First-principles data

PBEsol run on SrAgNiAs2 [I-4m2], -1% biaxial strain in the (001) plane finished: cell parameter a = 4.212 Å, lattice parameter c = 10.72 Å, ρ = 7.053 g/cc, mean nearest-neighbor separation = 2.663 Å, minimum first-shell distance around Sr = 3.252 Å, first-shell Sr bond distance (max.) = 3.409 Å
MEAM (force field) run on FeCo4 intermetallic [C2/m], +3% uniaxial strain along [100] finished: volume = 11 Å³ per atom
SevenNet-0 (machine-learned potential) run on ordered Sn0.5Si0.5O2 [P21] (remark: without LO-TO splitting) finished: maximum zone-center phonon frequency (no LO-TO splitting) = 1073 cm-1
HSE06 run on MgZnO2 [P-4m2] finished: theoretical smallest direct gap = 3.411 eV; vs observed: MgZnO2 (alloy, P63mc): band gap 4.5 eV (film)